1. chalcopyrite lithium gallium ditelluride: PET-OMat-S (machine-learned potential) volume 30.8 Å3/atom
2. CrMnO₄ (No. 11): PBEsol volume 10.1 Å3/atom; vs experimental value: CrMnO4 (Cmcm): volume 12.84 Å³/atom (298 K, diffraction)
3. W₄C₃Si₅ (No. 8): PBE volume 12.4 Å3/atom
4. L11 PtCu, ε_biax = +1% in the (0001) plane: MEAM (force field) volume 13.9 Å3/atom
5. ordered ZrS₁.₂₅Se₀.₇₅ (No. 6): optB88-vdW volume 24.0 Å3/atom
6. HfPt₂NiSi₄ (No. 6): PBEsol volume 15.1 Å3/atom
7. BaHg₂P₂ (No. 164): PET-OMat-S (machine-learned potential) volume 26.5 Å3/atom
8. HfSe2 (P63/mmc): PBE+D3(BJ) volume 24.2 Å3/atom
9. Ir2Pd2AlAs (P4mm): LAK volume 16.5 Å3/atom
10. YAl₂Si₂ (No. 164), 2 GPa: PBE volume 19.6 Å3/atom; vs experimental value: YAl2Si2 (P-3m1) at ambient pressure: volume 20.06 Å³/atom (diffraction)
11. AgInB₂C₂ (No. 164), 3 GPa: PBE volume 11.3 Å3/atom
12. NbWSe₄ (No. 187): rev-vdW-DF2 volume 21.7 Å3/atom
13. Ni9Ga3C (P4/mmm), +0.75% biaxial strain in the (001) plane: PET-OMat-S (machine-learned potential) volume 11.3 Å3/atom
14. SnGe₂N₄ (No. 74), ε_biax = +0.75% in the (001) plane: PBE volume 11.5 Å3/atom
15. rock-salt hafnium(IV) carbide (No. 225): LAK volume 12.7 Å3/atom
16. ordered Hf₀.₅Zr₀.₅O₂ (No. 7), ε_biax = -4.5% in the (001) plane: PBEsol volume 10.4 Å3/atom